According to r²SCAN, the (010) face of orthorhombic Hf2 N1 Ti1 (space group Immm) (slab thickness = 4.1 Å) has a mean NN distance of 2.204 angstrom, a film thickness t from the outermost nuclear positions of 2.570 angstrom and a shortest interatomic contact of 2.173 angstrom.

At the r²SCAN level, Pt5ZnAl2 (space group Cmmm) shows a unit-cell edge length a of 7.348 angstrom, a lattice parameter b of 7.988 angstrom and a lattice parameter c of 3.947 angstrom.

At the r²SCAN level, a neutral gallium vacancy in trigonal Al3 Ga1 P3 Sb1 (space group P3m1) (32-atom host supercell) (remark: doubtful: the moment doesn't fit the electron count, so bands are partly filled on this k-mesh) shows a net magnetic moment of the simulation cell (spin only) of 1.111 Bohr magnetons and a maximum site-projected spin moment of 0.368 Bohr magnetons.

According to GGA-PBEsol, PbPo (space group Fm-3m) has an enthalpy of formation of -0.23 eV per atom.

According to r²SCAN, monoclinic Mn1 O8 Rh2 Te1 (space group P2/m) has a N(E) within ~0.4 eV of E_F of 0.306 states/eV per atom, a degree of spin polarisation around E_F of 29.94 % and a maximum site-projected spin moment of 2.845 Bohr magnetons.

At the r²SCAN level, the neutral calcium self-interstitial in hexagonal Ca1 Pd2 Sn1 (space group P6_3/mmc) (32-atom host supercell) shows a largest displacement of a host atom of 0.741 angstrom.

According to r²SCAN, Ca2La2Pd2CuAg (space group Cm) has an isotropic aggregate V_S of 1.766 km s⁻¹ and an elastic Debye temperature θ_D of 201.1 K.

According to HSE, triclinic Nb3 O12 Sn2 Ta1 (space group P1) has an enthalpy of formation of -2.47 eV per atom.

At the r2SCAN+D4 level, mercury substituting for zinc (site 1 of 3) in monoclinic Mg1 S4 Zn3 (space group Cm) (1 out of 12) shows a calculated largest gap near E_F of 2.522 eV and a calculated HOMO-LUMO gap of 2.522 eV. In experiments on Zn0.75Mg0.25S (alloy, P63mc), the band gap is 3.95 eV (film, 300 K, optical transmission).

At the GGA-PBEsol level, the (110) face of cubic Al1 Cu1 Hf1 Rh1 (space group F-43m) (slab thickness = 8.8 Å) shows an electron work function of 4.15 eV.

According to r²SCAN, Mo substituting for W in WFePt2 (space group P4/mmm) (1 in 8) (remark: doubtful: it includes the strain energy of another functional's geometry) has a ΔE_sub of -0.23 eV.

According to HSE06+D3(BJ), molybdenum substituting for tantalum (site 1 of 2) in 6R-tantalum disulfide (1 out of 8) has a ΔE_sub of 1.72 eV.

According to vdW-DF2, a (010) film of Ag3 F7 Mn1 (film thickness ~11 Å, plane indexed on the ordered lattice, Na replacing the outermost Ag atoms) has an ionization potential of 5.83 eV.

According to GGA-PBEsol, a neutral silicon antisite on the copper site in trigonal Ca2 Cu1 Ni3 Si2 (space group P3m1) (32-site supercell, all Δμ = 0 relative to the elemental phases) (remark: doubtful) has a defect formation enthalpy ΔH_f of -0.53 eV.

According to r²SCAN, a neutral boron vacancy in α-molybdenum diboride (space group P6/mmm) (24-atom host supercell) has an average outward displacement of the defect's nearest neighbors of -0.019 angstrom and a largest displacement of a host atom of 0.099 angstrom.

At the GGA-PBEsol level, monoclinic Fe3 Ni2 Pt5 (space group P2/m) shows a total magnetic moment per atom of 1.21 Bohr magnetons per atom.

At the r²SCAN level, the (110) face of cubic Co1 Mn1 Si1 V1 (space group F-43m) (slab thickness = 5.9 Å) (remark: doubtful) shows a total magnetic moment per atom of 0.44 Bohr magnetons per atom.

According to GGA-PBEsol, the (001) surface of Ti2TaSi6 (space group C222) (6.5 Å film) has an electron work function of 3.96 eV.

According to SevenNet-l3i5 (machine-learned potential), Co10NiPtAl4 (space group Imm2) has an enthalpy of formation of -0.29 eV per atom.

At the PET-OMat-S (machine-learned potential) level, germanium substituting for silicon in hexagonal Cu1 Si1 Y1 (space group P6_3/mmc) (1 out of 8) shows a ΔE_sub of -0.06 eV.

At the r2SCAN+SOC level, the (11-20) face of rhombohedral Ag1 Cu6 (space group R-3) (slab thickness = 6.8 Å) (remark: doubtful: it includes the strain energy of another functional's geometry) shows a surface energy of 1.62 J m⁻².

At the GGA-PBEsol level, the (101) surface of Y3ScAg2 (space group P4/mmm) (13.6 Å film) shows an electron work function of 3.44 eV.

According to WC, RuFeCoGa (space group F-43m) has a N(E) within ~0.4 eV of E_F of 0.806 states/eV per atom, a degree of spin polarisation around E_F of 23.92 % and a maximum site-projected spin moment of 2.789 Bohr magnetons.

At the PET-OMAD-S (machine-learned potential) level, monoclinic Mo6 Nb2 W3 (space group C2/m) shows a cell volume per atom of 15.8 A^3/atom.